First-principles data

Task: estimate the PET-OMAD-S (machine-learned potential) result for Y2GaSb4 [P-4m2, No. 115] (remark: without LO-TO splitting).
Answer: highest phonon wavenumber at q = 0 (without LO–TO splitting) 191 cm-1

Q: What does PBEsol give for BaYO2Cl [P4mm, No. 99] (remark: without LO-TO splitting)?
A: The highest phonon wavenumber at q = 0 (without LO–TO splitting) is 439 cm-1.

Q: What does PET-OMAD-S+D3(BJ) (machine-learned potential) give for AuCuIn2Te4 [I-42m, No. 121] (remark: without LO-TO splitting)?
A: The highest phonon wavenumber at q = 0 (without LO–TO splitting) is 191 cm-1.

Q: What does r2SCAN+D3(BJ) give for CaMgAsI [R-3m, No. 166] (on the lattice of CaMgSbI) (remark: without LO-TO splitting)?
A: The highest phonon wavenumber at q = 0 (without LO–TO splitting) is 291 cm-1.

Task: estimate the r2SCAN+rVV10 result for Zr3S4Te2 [P-3m1, No. 164] (remark: without LO-TO splitting).
Answer: highest phonon wavenumber at q = 0 (without LO–TO splitting) 322 cm-1

Q: What does PBEsol give for TaPt8 [I4/mmm, No. 139] (remark: without LO-TO splitting)?
A: The highest phonon wavenumber at q = 0 (without LO–TO splitting) is 180 cm-1.

Q: What does rVV10 give for Sr2TeBr2 [R-3m, No. 166] (remark: without LO-TO splitting)?
A: The highest phonon wavenumber at q = 0 (without LO–TO splitting) is 156 cm-1.

Q: What does rVV10 give for hydrogen (H) [I4/mmm, No. 139] (at 2 GPa) (remark: without LO-TO splitting)?
A: The highest phonon wavenumber at q = 0 (without LO–TO splitting) is 4395 cm-1.
In the lab, H2 (P63/mmc) at ambient pressure shows a highest zone-centre phonon of 4150 cm⁻¹ (coherent Raman spectroscopy of the Q1(0) vibron).

Q: What does r²SCAN give for TaRh2 [Cmmm, No. 65] (+1.6% biaxial strain in the (001) plane) (remark: without LO-TO splitting)?
A: The highest phonon wavenumber at q = 0 (without LO–TO splitting) is 233 cm-1.

Q: What does r²SCAN give for GdSnN [P4/nmm, No. 129] (at 0.5 GPa) (remark: without LO-TO splitting)?
A: The highest phonon wavenumber at q = 0 (without LO–TO splitting) is 529 cm-1.

Task: estimate the revPBE0 result for Ag2Ga2S3Te [C2] (+1.5% biaxial strain in the (010) plane, other dimensions held) (remark: without LO-TO splitting).
Answer: highest phonon wavenumber at q = 0 (without LO–TO splitting) 330 cm-1

Task: estimate the PBEsol result for B3 beryllium sulfide (remark: without LO-TO splitting).
Answer: highest phonon wavenumber at q = 0 (without LO–TO splitting) 576 cm-1

Q: What does GAM give for LiSrAs [P4/nmm] (on the lattice of LiSrP) (remark: without LO-TO splitting)?
A: The highest phonon wavenumber at q = 0 (without LO–TO splitting) is 413 cm-1.

Task: estimate the PET-OMat-S (machine-learned potential) result for NbZrCN [R3m, No. 160] (on the lattice of VZrCN) (remark: without LO-TO splitting).
Answer: highest phonon wavenumber at q = 0 (without LO–TO splitting) 686 cm-1

Task: estimate the r2SCAN+rVV10 result for ZrW2S5Se [Cm] (remark: without LO-TO splitting).
Answer: highest phonon wavenumber at q = 0 (without LO–TO splitting) 429 cm-1

Q: What does r²SCAN give for beryllium telluride (BeTe) [F-43m, No. 216] (+0.75% shear strain between [110] and [001]) (remark: without LO-TO splitting)?
A: The highest phonon wavenumber at q = 0 (without LO–TO splitting) is 459 cm-1.
When BeTe (F-43m) is measured, the highest zone-centre phonon is 461 cm⁻¹ (film, Raman scattering).